[vdW-DF2] stannite Cu2MnGeSe4: V/N = 25.2 Å3/atom
[PBEsol] Heusler LuPd2Sn, on the lattice of ScPd2Sn: electron-phonon coupling strength λ = 0.613, 300 K electron mean free path = 4.704 nm [experiment: unstrained LuPd2Sn (Fm-3m): electron–phonon coupling constant 0.58 (polycrystal, by McMillan's formula, inverted McMillan formula from Tc and the Debye temperature)]
[HISS] orthorhombic Hg4 S1 Se2 Te1 [#25]: V/N = 29.3 Å3/atom
[HSEsol] orthorhombic Co1 Pt1 Ti1 W1 [#47]: theoretical band gap Eg = 0.00 eV
[PBEsol] hexagonal Hf3 N4 Ta1 [#187]: phonon-limited basal-plane resistivity at 300 K = 65.97 μΩ·cm, c-axis electron-phonon resistivity at 300 K = 11.24 μΩ·cm, electron-phonon coupling strength λ = 0.454, 300 K electron mean free path = 6.012 nm
[HSE12] triclinic Al1 Na1 Se3 Sn1 Te1 [#1], at 4 GPa: theoretical band gap Eg = 2.88 eV
[HSE06] tetragonal Ta1 Zn2 [#139]: mean density of states in a window of roughly ±0.2 eV centred on EF = 0.258 states/eV per atom, avg. Fermi velocity vF = 7.848 10⁵ m/s, Hill shear modulus = 71.71 GPa, Hill Young's modulus EH = 182.3 GPa, Poisson's ratio (Hill) = 0.271, longitudinal sound speed in the polycrystalline material = 4.511 km s⁻¹
[HISS] trigonal S3 Se5 Sn3 Ti1 [#156], +0.8% uniaxial strain along [1-100] (remark: doubtful: the cells may differ in a second way, such as a distortion that only some of them made, so their differences needn't come from the stated change): theoretical band gap Eg = 1.23 eV